First-principles data

Calculations on Mo3SnS8 in Imm2 (+2.25% biaxial strain in the (010) plane, other dimensions held) with PBE+D3(BJ) yield a density of states within about 0.4 eV of the Fermi level of 0.223 states/eV per atom, an energy relative to the unstrained cell of 12.66 meV/atom and a mean in-plane stress, positive in tension of 4.630 GPa.
Calculations on monoclinic ZrTi2N3 in P2/m with PET-OMAD-S (machine-learned potential) (remark: without LO-TO splitting) yield a highest zone-center phonon of 624 cm-1.
Calculations on Sr2ZrHfO6 in Fm-3m with WC yield a calculated band gap of 3.48 eV.
With PET-OMat-S (machine-learned potential), we obtain for 2H-germanium (uniaxial strain ∥ [11-20]: +2.4%) an energy relative to the unstrained cell of 3.969 meV/atom and a uniaxial stress, positive in tension of 2.259 GPa.
With DFT (PBEsol), we obtain for monoclinic Li3V3NbO8 in C2/m a density of states within about 0.4 eV of the Fermi level of 0.450 states/eV per atom, a spin polarisation near the Fermi level of 11.74 % and a largest spin moment on one atom of 1.514 μB.
Calculations on trigonal In3ScAl2N6 in P31m (uniaxial strain ∥ [11-20]: -2.4%) with DFT (r2SCAN) yield a lowest optical phonon at the zone centre (negative if imaginary) of 133.4 cm⁻¹, a mean electronic relative permittivity of 5.809 and a long-wavelength refractive index (mean over directions) of 2.410.
With DFT (PBEsol), we obtain for K2CuBiCl6 in Fm-3m (remark: without LO-TO splitting) a highest zone-center phonon of 290 cm-1.
Calculations on orthorhombic ordered Ga0.5Al0.5N in Pmn2_1 ((100)-plane biaxial strain: +3%) with DFT (PBEsol) yield a lattice constant a of 3.096 Å, a lattice constant b of 5.613 Å, a lattice constant c of 5.245 Å, a density of 4.544 g/cm³, a mean distance to the nearest neighbour of 1.928 Å and a shortest distance from N to its first shell of neighbours of 1.918 Å.
With PET-OMAD-S (machine-learned potential), we obtain for Cu2InGaO4 in C2/m (+1% uniaxial strain along [001]) an energy relative to the unstrained cell of 0.644 meV/atom and a uniaxial stress, positive in tension of 1.608 GPa.
With DFT (PBE), we obtain for ZnGeN2 in P3m1 (+2.4% uniaxial strain along [11-20], other dimensions held) an energy relative to the unstrained cell of 4.344 meV/atom and a uniaxial stress, positive in tension of 5.593 GPa.
With DFT-LDA, we obtain for orthorhombic ordered PdGe0.5Si0.5 in Pmn2_1 (uniaxial strain ∥ [001]: +1.5%) a density of states within about 0.2 eV of the Fermi level of 0.267 states/eV per atom.
Calculations on monoclinic antimony sulfide (Sb2S3) in C2/m ((001)-plane biaxial strain: +1.5%) with MACE-MPA-0+D3(BJ) (machine-learned potential) yield an energy relative to the unstrained cell of 1.737 meV/atom and a mean in-plane stress, positive in tension of 0.743 GPa.
With DFT (PBEsol), we obtain for tetragonal FePt3 in P4/mmm ((001)-plane biaxial strain: +0.75%) a density of states within about 0.4 eV of the Fermi level of 0.932 states/eV per atom, a largest spin moment on one atom of 3.202 μB, an energy relative to the unstrained cell of 1.434 meV/atom and a mean in-plane stress, positive in tension of 2.062 GPa. In the lab, unstrained FePt3 (Pm-3m) shows an ordered moment of 3.3 μB (for Fe, neutron diffraction).
With DFT (PBEsol), we obtain for orthorhombic silicon carbide (SiC) in Amm2 ((001)-plane biaxial strain: +1%) a longest distance from C to its first shell of neighbours of 1.899 Å and a strain normal to the (001) plane of -0.635 %.
With DFT (r2SCAN), we obtain for orthorhombic NbCr in Cmmm a density of states within about 0.2 eV of the Fermi level of 0.743 states/eV per atom and a mean Fermi velocity of 5.912 10⁵ m/s.
With DFT-LDA, we obtain for a 2D form of AlNbAs2Br2 (remark: doubtful) an electron affinity of 5.11 eV.
Calculations on trigonal ordered WS0.5Se1.5 in P-3m1 with PBE+D3(BJ) yield a hole mass (harmonic mean over directions) of 0.850 m_e.
Calculations on monoclinic ScSbSeTe2 in Cm with DFT-LDA yield a hole mass (harmonic mean over directions) of 0.543 m_e.
With DFT (PBE), we obtain for rhombohedral Ba2HgB2O6 in R-3m (5 GPa) an electron effective mass of 0.40 m_e.
Calculations on Ru2CoNi in R-3m with revPBE yield a density of states within about 0.2 eV of the Fermi level of 1.275 states/eV per atom, a mean Fermi velocity of 3.512 10⁵ m/s, a spin polarisation near the Fermi level of -5.38 % and a largest spin moment on one atom of 1.142 μB.
With DFT (PBE), we obtain for rhombohedral InGa3B4O12 in R32 ((0001)-plane biaxial strain: -2.4%) a volume of 9.5 Å³/atom.
With PW91, we obtain for D022 VNi3 in I4/mmm a density of states within about 0.2 eV of the Fermi level of 0.705 states/eV per atom and a mean Fermi velocity of 2.620 10⁵ m/s.
Calculations on Ga3AlO6 in Cm (-1.6% biaxial strain in the (100) plane) with DFT (PBE) yield a longest distance from Ga to its first shell of neighbours of 2.107 Å and a strain normal to the (100) plane of 1.910 %.
Calculations on orthorhombic TiSnAs2Se2 in Imm2 (constrained to the TiSnAs2Te2 lattice) with DFT (PBE) yield a density of states within about 0.2 eV of the Fermi level of 0.773 states/eV per atom.
With DFT (PBE), we obtain for monoclinic NaOH in P21/m (-2% uniaxial strain along [100]) a longest distance from Na to its first shell of neighbours of 2.430 Å and a mean transverse strain of 0.575 %.
Calculations on rhombohedral ordered AlP0.25As0.75 in R3m with LAK (remark: doubtful: it includes the strain energy of another functional's geometry) yield a formation energy of -0.62 eV/atom.
Calculations on ZrSnSe4 in P-3m1 with PBE+D3(BJ) yield a bulk modulus of 35 GPa.
Calculations on InYAl2N4 in P-42m with DFT (PBE) yield a lowest optical phonon at the zone centre (negative if imaginary) of 134.3 cm⁻¹.
With DFT (PBEsol), we obtain for α-quartz silica a lowest optical phonon at the zone centre (negative if imaginary) of 120.0 cm⁻¹ and a mean electronic relative permittivity of 2.496. As measured, it has an electronic permittivity of 2.4 (α-quartz).
Calculations on tetragonal Fe2CoPd5 in P4/mmm ((100)-plane biaxial strain: +0.75%) with DFT (PBEsol) yield a magnetic moment of 1.22 μB/atom.
With DFT (PBE), we obtain for orthorhombic PbAl2 in Immm a volume of 22.9 Å³/atom.
With DFT (PBEsol), we obtain for Co5Ge2Si3 in C2/m (-1.5% biaxial strain in the (001) plane) a longest distance from Ge to its first shell of neighbours of 2.724 Å and a strain normal to the (001) plane of 2.270 %.